Calculated properties

formula	space group	system	measured	functional	result
wurtzite gallium(III) arsenide	-	+3.6% uniaxial deformation along [0001]	-	GFN1-xTB (tight binding)	lowest ω_opt(Γ) (< 0 if imaginary) 50.40 cm⁻¹
ZrTiPb2O6	I4mm	-	PbZr0.5Ti0.5O3 (alloy, P4mm): refractive index = 2.54 (film, ellipsometry at 633 nm); PbZr0.5Ti0.5O3 (perovskite, P4mm): electronic permittivity = 5.64 (film, spectroscopic ellipsometry)	PBEsol	lowest ω_opt(Γ) (< 0 if imaginary) -25.20 cm⁻¹; direction-averaged optical dielectric constant 6.875; long-wavelength index of refraction (isotropic average) 2.622; signed birefringence (n_ε − n_ω) -0.062
vacancy-ordered double perovskite cesium hexachlorotellurate	-	under biaxial strain of -1% in the (001) plane	-	PBEsol	lowest ω_opt(Γ) (< 0 if imaginary) 43.48 cm⁻¹; direction-averaged optical dielectric constant 3.442; long-wavelength index of refraction (isotropic average) 1.855; signed birefringence (n_ε − n_ω) -0.001
ordered In0.5Ga0.5Sb	P3m1	-	-	PBE	lowest ω_opt(Γ) (< 0 if imaginary) 28.33 cm⁻¹
stannic oxide	P3221	in the TiO2 lattice	-	PET-OMat-S (machine-learned potential)	lowest ω_opt(Γ) (< 0 if imaginary) 91.26 cm⁻¹
zinc blende gallium(III) nitride	F-43m	under biaxial strain of +1.2% in the (110) plane	-	PW91	lowest ω_opt(Γ) (< 0 if imaginary) 534.9 cm⁻¹
Cu2Ag3Co	P4mm	-	-	EAM (force field)	lowest ω_opt(Γ) (< 0 if imaginary) 69.26 cm⁻¹
RbMoIn2F6	Fm-3m	-	-	MACE-MPA-0 (machine-learned potential)	lowest ω_opt(Γ) (< 0 if imaginary) -108.5 cm⁻¹
InAgCa6	P-6m2	-	-	MACE-MPA-0 (machine-learned potential)	lowest ω_opt(Γ) (< 0 if imaginary) -68.42 cm⁻¹
zinc(II) oxide	P42/mmc	-	-	LDA	lowest ω_opt(Γ) (< 0 if imaginary) 113.2 cm⁻¹
hcp copper	-	+1.6% equibiaxial strain in (0001), other strain components zero	-	MEAM (force field)	lowest ω_opt(Γ) (< 0 if imaginary) 109.8 cm⁻¹
ScAlO3	Cm	-	-	MACE-MPA-0 (machine-learned potential)	lowest ω_opt(Γ) (< 0 if imaginary) 108.4 cm⁻¹